Simulation summary

formula; symmetry; system; functional; remark; result; lab value
germanium(II) sulfide; -; nitrogen-on-sulfur substitution in a sheet, 11.1% N; r²SCAN+rVV10; doubtful: a missing or small moment may come from starting with too little spin, or none; "calculated widest gap near the Fermi level 2.084 eV; calculated gap between filled and empty levels 0.000 eV"; -
MgZn2O3; P-3m1, No. 164; neutral zinc-on-magnesium antisite, 48-atom cell; HSE; -; "calculated widest gap near the Fermi level 3.372 eV; calculated gap between filled and empty levels 3.372 eV"; MgZn2O3 (alloy, P63mc): band gap 3.99 eV (film, optical transmission)
γ-dinickel orthosilicate; -; platinum-on-nickel substitution, 1 in 8; PBEsol+U; doubtful; calculated widest gap near the Fermi level 0.749 eV; -
Cd4Zn2Se5Te; Cm, No. 8; neutral hydrogen interstitial defect, 36-atom cell; HSE; -; "calculated widest gap near the Fermi level 1.464 eV; calculated gap between filled and empty levels 0.000 eV"; -